{"compound": "TaWN2", "space_group": "P-6", "method": "rVV10", "remark": "doubtful: the average over energy may be far from the value at the Fermi level itself, and can even change the other way", "DOS near EF (about ±0.4 eV) [states/eV per atom]": 0.449}
{"compound": "nantokite (CuCl)", "system": "(110) slab, film 5.8 angstroms in thickness", "method": "GGA-PBE", "remark": "doubtful: the cells may differ in a second way, such as a distortion that only some of them made, so their differences needn't come from the stated change", "E_vac − E_VBM [eV]": 5.4}
{"compound": "Al4InSb5", "space_group": "Cm", "system": "S-for-Sb substitution (site 2 of 5), 1-in-15 replacement", "method": "SevenNet-0 (machine-learned potential)", "substitutional energy [eV]": -0.7}
{"compound": "h-GaTe", "method": "PBE+D3(BJ)", "DOS near EF (about ±0.2 eV) [states/eV per atom]": 0.020}
{"compound": "Bi2Sb2Te3Se3", "system": "sheet", "method": "LDA+SOC", "E_vac − E_VBM [eV]": 5.5}
{"compound": "(100)-oriented GaPO4 surface", "space_group": "I-4", "system": "film 4.9 angstroms in thickness", "method": "GGA-PBEsol", "average nearest-neighbour interatomic distance [Å]": 1.582, "distance between the top and bottom atomic planes of the slab [Å]": 4.326, "minimum distance between any two atoms [Å]": 1.464}
{"compound": "TiW2", "space_group": "Fmmm", "method": "r²SCAN", "DOS near EF (about ±0.2 eV) [states/eV per atom]": 0.904, "mean Fermi speed [10⁵ m/s]": 4.812}
{"compound": "ThOSe", "space_group": "P4/nmm", "method": "SevenNet-0 (machine-learned potential)", "volume per atom [Å³/atom]": 19, "lab value": "volume 19.10 Å³/atom (diffraction)"}
{"compound": "Nb4C3N", "space_group": "Fmm2", "system": "neutral C vacancy defect (site 1 of 2), supercell size: 24 atoms, reference: pure elements", "method": "GGA-PBE", "energy of formation [eV]": 0.9}
{"compound": "Cd4Se3S", "space_group": "P-43m", "method": "r²SCAN", "volume per atom [Å³/atom]": 28}
{"compound": "ZnHgS2", "space_group": "P63mc", "system": "neutral S vacancy defect (next to 1 Hg and 3 Zn), supercell of 32 atoms", "method": "GGA-PBEsol", "average outward movement of the atoms coordinating the defect site [Å]": -0.155, "displacement d_max of the most displaced host atom [Å]": 1.527}
{"compound": "(11-20)-oriented CuPt-ordered GaInSb2 surface", "system": "film 4.4 angstroms in thickness", "method": "GGA-PBEsol", "CBM depth below vacuum [eV]": 3.6}
{"compound": "(110)-oriented AlSb surface", "space_group": "F-43m", "system": "film 6.5 angstroms in thickness", "method": "GGA-PBEsol", "remark": "doubtful", "E_vac − EF [eV]": 4.9, "lab value": "work function 4.86 eV (single crystal, (110) face, p-type, cleaved facet)"}
{"compound": "(11-20)-oriented Hg2ZnS2Se surface", "space_group": "P3m1", "system": "film 6.2 angstroms in thickness", "method": "GGA-PBE", "E_vac − E_VBM [eV]": 5.7}
{"compound": "Al3Ti", "space_group": "Cmmm", "system": "neutral Ti vacancy defect, Ti-rich limit, 36-atom supercell", "method": "rev-vdW-DF2", "remark": "doubtful: it includes the strain energy of another functional's geometry", "energy of formation [eV]": 1.6}
{"compound": "Ge7Si3", "space_group": "R3m", "method": "GFN1-xTB (tight binding)", "bulk elastic modulus [GPa]": 74}
{"compound": "FeMnSSe", "space_group": "R3m", "system": "(11-20) surface, 7.0 Å film", "method": "LDA", "remark": "doubtful", "net magnetic moment μ [Bohr magnetons per atom]": 0.9}
{"compound": "(010)-oriented TiZrSi2 surface", "space_group": "Pmn21", "system": "film 13.5 angstroms in thickness", "method": "GGA-PBE", "DOS near EF (about ±0.2 eV) [states/eV per atom]": 0.568}
{"compound": "HfSiC2", "space_group": "R3m", "system": "(11-20) surface, 5.0 Å film", "method": "GGA-PBE", "specific surface energy [J/m2]": 1.7}
{"compound": "CdGeI4", "space_group": "Pm", "system": "sheet, 3 ML", "method": "HSE06@PBE", "remark": "doubtful: the step to a band edge, which was taken from another method's bands, may not hold here", "E_vac − E_VBM [eV]": 6.3}
{"compound": "YScAl3N5", "space_group": "Cm", "method": "GGA-PBEsol", "hole effective mass mh* harmonically averaged over directions [m_e]": 0.503, "mixing enthalpy with respect to C2/m YSc4N5 and C2/m YAl4N5 [meV/atom]": 46.16}
{"compound": "NbCoPb", "space_group": "F-43m", "system": "(110) surface, 10.6 Å film", "method": "GGA-PBEsol", "E_vac − E_VBM [eV]": 4.3}
{"compound": "GeSn5N8", "space_group": "F-43m", "system": "Sb substituting for Sn (4-fold site), 20% Sb", "method": "PBEsol+D3", "remark": "doubtful", "net spin magnetic moment per cell [μ_B]": 0.009, "highest spin magnetic moment among all atomic sites [μ_B]": 0.001}
{"compound": "Al6AgCo3Ru2", "space_group": "P-3m1", "method": "PET-OMat-S (machine-learned potential)", "elastic modulus C44 [GPa]": 56.64, "Poisson's ratio (Voigt–Reuss–Hill average)": 0.326}
{"compound": "(10-10)-oriented VPtSi surface", "space_group": "P63/mmc", "system": "film 10.9 angstroms in thickness", "method": "GGA-PBEsol", "DOS near EF (about ±0.2 eV) [states/eV per atom]": 0.930, "spin polarisation near the Fermi level [%]": 3.00, "highest spin magnetic moment among all atomic sites [μ_B]": 0.466}
{"compound": "Sn5Li2", "space_group": "P4/mbm", "method": "GGA-PBE", "remark": "doubtful", "DOS near EF (about ±0.4 eV) [states/eV per atom]": 0.367}
{"compound": "Ga2In5AlN6As2", "space_group": "Imm2", "method": "PET-OMat-S (machine-learned potential)", "volume per atom [Å³/atom]": 17}
{"compound": "(11-20)-oriented In3PAsSb surface", "space_group": "P3m1", "system": "film 8.7 angstroms in thickness", "method": "GGA-PBE", "calculated direct band gap [eV]": 1.057}
{"compound": "1T-TaS2", "system": "sheet, 5 ML", "method": "LDA", "DOS near EF (about ±0.2 eV) [states/eV per atom]": 0.535}
{"compound": "(11-20)-oriented SnCdTe2 surface", "space_group": "R-3m", "system": "film 6.7 angstroms in thickness", "method": "LDA", "DOS near EF (about ±0.2 eV) [states/eV per atom]": 0.371}
{"compound": "HgZnSTe", "space_group": "P3m1", "method": "r²SCAN", "remark": "doubtful: the gap is so narrow that the bands may be crossed or inverted", "calculated direct band gap [eV]": 0.073}
{"compound": "(11-20)-oriented Al2O3 surface", "space_group": "R3m", "system": "film 9.0 angstroms in thickness", "method": "HSE06@PBE", "E_vac − E_VBM [eV]": 8.1}